Benchmark for Sb2Se3 (Pnma)

Formation energy. Calculations give -0.276 eV/atom with BLYP+D3, -0.29 eV/atom with MACE-MPA-0+D3(BJ) (machine-learned potential), -0.254 eV/atom with PET-OMAD-S+D3(BJ) (machine-learned potential), -0.282 eV/atom with HSE06+D3, -0.266 eV/atom with PBE+D3, -0.266 eV/atom with PBE+D3(BJ), -0.276 eV/atom with SevenNet-l3i5+D3(BJ) (machine-learned potential), -0.24 eV/atom with rev-vdW-DF2, -0.288 eV/atom with PET-MAD-S 1.6+D3(BJ) (machine-learned potential) and -0.213 eV/atom with LDA. In the lab it is -128.7 kJ/mol, or -0.26678 eV/atom (formation enthalpy, 298.15 K) and -128 kJ/mol, or -0.265 eV per atom (formation enthalpy, at 298.15 K, by direct synthesis calorimetry).

Electronic dielectric constant. Calculations give 17.45 with r2SCAN with independent particles and HSE06's gap. Measurements give 13.7 (along a, 300 K, infrared reflectance), 15.1 (Sb2S3 type, single crystal, along c, 300 K, infrared reflectivity) and 14.5 (Sb2S3 type, single crystal, in the basal plane, 90 K, infrared reflectivity).

Direct gap. Calculations give 0.83 eV with BLYP+D3, 0.77 eV with PBEsol+D3(BJ), 1.36 eV with HSE06+D3, 0.77 eV with rev-vdW-DF2, 1.49 eV with GLLB-SC, 0.82 eV with PBE+D2, 0.94 eV with BLYP+D3(BJ), 0.85 eV with RPBE+D3(BJ), 1.12 eV with HSE03, 0.75 eV with LDA, 1.28 eV with HSE, 1.23 eV with HSEsol, 1.02 eV with r²SCAN and 0.84 eV with GGA-PBE. In the lab it is 1.17 eV (smallest direct gap, orthorhombic, 298 K).